Simulation summary

Compound & Space group & System & Functional & Result & measured \\
\hline
MoCoNi2Si5 & Imm2 & +1% biaxial strain in the (100) plane & r2SCAN meta-GGA & near-Fermi-level density of states (DOS, window half-width ≈ 0.2 eV) 0.504 states/eV per atom; ΔE vs. the undeformed cell 2.667 meV atom⁻¹; average in-plane normal stress (+ tensile, − compressive) 3.333 GPa & - \\
KYSe2 & R-3m & - & GW (G0W0 from r2SCAN) & calculated minimum direct band gap 4.277 eV & - \\
PtBaTeS₆ & P-31m & - & MS0 & near-Fermi-level density of states (DOS, window half-width ≈ 0.4 eV) 0.623 states/eV per atom; total energy with respect to the P312-ordered phase 110.3 meV atom⁻¹ & - \\
Ga2AlP3 & Cm & - & WC & calculated electronic band gap 1.41 eV & - \\
ThCs₂I₆ & Fm-3m & - & HSE06 hybrid DFT & lattice parameter a 12.28 Å; theoretical density 4.515 g/cm³; mean nearest-neighbour (NN) spacing 3.346 Å & - \\
PtSn₂S₆ & P-3m1 & - & rev-vdW-DF2 & modulus of rigidity (Hill average) 25.06 GPa; E_VRH 62.14 GPa; c11 145.2 GPa; c12 40.66 GPa; c13 18.92 GPa & - \\
SnAl₅Sr₄ & Amm2 & with the lattice vectors of Sr₄Al₅Ga & DFT (PBEsol) & calculated electronic band gap 0.00 eV & - \\
Cu₂Ca₃O₄Cl₂ & I4/mmm & (100) biaxial strain, ε = +1% & rev-vdW-DF2 & calculated electronic band gap 0.00 eV & unstrained Cu2Ca3O4Cl2 (I4/mmm): band gap 1.4 eV (single crystal, 77 K, scanning tunnelling spectroscopy) \\